crystal & symmetry & system & functional & remark & result & experiment \\
\hline
Hf$_{3}$NbNi$_{2}$ & No. 42 & - & HSE06 & - & near-Fermi-level density of states (DOS, window half-width ≈ 0.2 eV) 0.792 states/eV per atom & - \\
BeMgCd$_{2}$Se$_{4}$ & No. 111 & - & r2SCAN & - & ε$_{∞}$ (isotropic average) 5.684; long-wavelength index of refraction (isotropic average) 2.384; optical anisotropy Δn (n$_{e}$ − n$_{o}$) 0.029 & - \\
YCoF$_{6}$ & No. 148 & cell parameters taken from InCoF$_{6}$ & PBEsol & without LO-TO splitting & top zone-centre optical mode 588 cm-1 & - \\
Na$_{3}$AlP$_{2}$ & No. 72 & - & r2SCAN & - & volume 22.3 Å^3/atom & volume = 22.63 Å³/atom (diffraction) \\
A15 Cr$_{3}$Ge & - & biaxial ε$_{∥}$ = -3%, (001) plane & PBEsol & - & volume 11.1 Å^3/atom & - \\
AuCu & No. 51 & - & r2SCAN & - & near-Fermi-level density of states (DOS, window half-width ≈ 0.4 eV) 0.305 states/eV per atom; Drude plasma energy ħω_p averaged over directions 8.717 eV; direction-averaged ρλ 7.920 10⁻¹⁶ Ω m² & - \\
SrMgSe$_{2}$ & No. 160 & - & r2SCAN & - & hole effective mass (harmonic mean over directions) 0.413 m₀ & - \\
MnIr$_{7}$ & No. 225 & - & HSE06 & not the ground state & total magnetic moment per atom 0.61 Bohr magnetons per atom & - \\